Calculated properties

formula, symmetry, system, functional, remark, result, measured
ScRbGeBr2Cl4, "C2, #5", -, r²SCAN, -, density 2.830 g/cm³; mean distance to the nearest neighbour 2.637 Å; lattice constant a 6.953 Å; lattice constant b 11.65 Å; lattice constant c 7.331 Å; β of the conventional cell 93.73 °, -
Cu3CsS2, "C2/m, #12", -, BEEF-vdW, -, volume 20.8 Å³/atom, -
Al5GaPAs5, "P3m1, #156", -, PET-OMAD-S (machine-learned potential), -, shear modulus (Hill average) 35.79 GPa; Young's modulus (Hill average) 91.74 GPa; elastic constant C11 122.1 GPa; elastic constant C12 51.99 GPa; elastic constant C13 34.47 GPa; elastic constant C33 144.2 GPa, -
Ni5Ti, "Cmmm, #65", "uniaxially strained by -3% along [001], zero transverse strain", MEAM (force field), -, "energy relative to the unstrained cell 8.999 meV/atom; uniaxial stress, positive in tension -8.473 GPa", -
GaZnIr2, "P4/mmm, #123", -, GGA-PBEsol, -, density of states within about 0.2 eV of the Fermi level 0.218 states/eV per atom; shear modulus (Hill average) 106.4 GPa; Young's modulus (Hill average) 278.7 GPa; elastic constant C11 365.9 GPa; elastic constant C12 185.9 GPa; elastic constant C13 185.1 GPa, -
Rh2TaMg, "Fm-3m, #225", -, HSE, -, density of states within about 0.2 eV of the Fermi level 0.557 states/eV per atom; mean Fermi velocity 4.137 10⁵ m/s, -
Mg3BaO4, "Cmmm, #65", -, r²SCAN, -, density 4.616 g/cm³; mean distance to the nearest neighbour 2.219 Å; lattice constant a 6.611 Å; lattice constant b 9.272 Å; lattice constant c 3.219 Å; mean distance from the Ba site to its 6 nearest neighbours 2.508 Å, -
AuGa5Te8, P-42m, -, r²SCAN, -, hole mass (harmonic mean over directions) 0.601 m_e, -
corundum V2O3, "R-3c, #167", "(10-10) plane strained biaxially by -3%, remaining dimensions unchanged", optB88-vdW+U, -, magnetic moment 0.80 μB/atom, -
AlAsTe2, "R3m, #160", -, GGA-PBEsol, -, volume 25.2 Å³/atom, -
Al3AgZr4, "I4/mmm, #139", -, r²SCAN-L, -, volume 19.3 Å³/atom, -
NbRb2CsSe3Te, "Cm, #8", "uniaxially strained by +3% along [010], zero transverse strain", HISS, -, lowest optical phonon at the zone centre (negative if imaginary) 23.42 cm⁻¹, -
wolframite-type TaScO4, "P2/c, #13", -1% [010] uniaxial strain, LDA, -, volume 11.3 Å³/atom, -
VW3Si2C6, "P3m1, #156", -, mBEEF, -, volume 11.6 Å³/atom, -
PbCdAg2Se2Te2, "Fmm2, #42", -, HSE, -, volume 31.8 Å³/atom, -
ordered Ti0.5Zr0.5, "Pmma, #51", -, LDA, -, density of states within about 0.2 eV of the Fermi level 1.233 states/eV per atom, -
MnP-type WP, -, -1% [100] uniaxial strain, HSE, -, density of states within about 0.2 eV of the Fermi level 0.293 states/eV per atom, -
Pd3Nb2Ta, "P4/mmm, #123", -, r²SCAN, -, "density of states within about 0.2 eV of the Fermi level 0.794 states/eV per atom; Drude plasma energy (mean over directions) 6.438 eV; Drude plasma energy (in the basal plane) 6.519 eV; Drude plasma energy (along c) 6.271 eV; resistivity times mean free path, ρλ (mean over directions) 7.199 10⁻¹⁶ Ω m²; resistivity times mean free path, ρλ (in the basal plane) 6.998 10⁻¹⁶ Ω m²", -
BaSr2CaSe4, P2/m, -2% uniaxial strain along [100], HSE, without LO-TO splitting, highest zone-center phonon 188 cm-1, -
PbS, "P21/m, #11", -, optB86b-vdW, -, computed smallest direct gap 0.587 eV, "PbS (rocksalt, Fm-3m): smallest direct gap = 0.41 eV (300 K)"
Al2GaBP4, "R3m, #160", -, GGA-PBEsol, -, formation energy -0.31 eV/atom, -
Cs4H3F, I4/mmm, -, DD-r²SCANH+SOC, -, computed band gap 4.94 eV, -
ordered Mg0.75Zn0.25O, "Cmmm, #65", -, r²SCAN, -, mean lattice thermal conductivity at 300 K 20.91 W/(m K); mean lattice thermal conductivity at 300 K with a single isotope of each element 21.78 W/(m K), -
TeO2, "P212121, #19", -, DD-RSH-CAM, -, computed smallest direct gap 5.056 eV, "TeO2 (alpha-TeO2 (paratellurite), P41212): smallest direct gap = 3.79 eV (powder, diffuse reflectance spectroscopy)"
ZnMgFr2I6, "P-3m1, #164", -, r²SCAN, -, volume 42.0 Å³/atom, -
2H β-GaSe, -, -0.75% [1-100] uniaxial strain, r²SCAN+D3(BJ), -, lowest optical phonon at the zone centre (negative if imaginary) 17.68 cm⁻¹, -
Cu2Zn3Y, "Cmmm, #65", -, r²SCAN, -, volume 15.7 Å³/atom, -
GaInBP3, "Imm2, #44", -, PET-MAD-S 1.6 (machine-learned potential), -, volume 18.6 Å³/atom, -
CdKP, "P-6m2, #187", -, r²SCAN, -, electron effective mass 0.08 m_e, -
Mg2LaCu, F-43m, -, LDA, -, volume 21.3 Å³/atom, -
Pt3CuAl2, P4/mmm, -, r²SCAN, -, density 13.89 g/cm³; mean distance to the nearest neighbour 2.612 Å; lattice constant a 3.152 Å; lattice constant c 8.457 Å; mean distance from the Pt site to its first shell of neighbours 2.718 Å, -
CoFeSb, P4/nmm, -, r²SCAN+rVV10, -, computed band gap 0.00 eV, -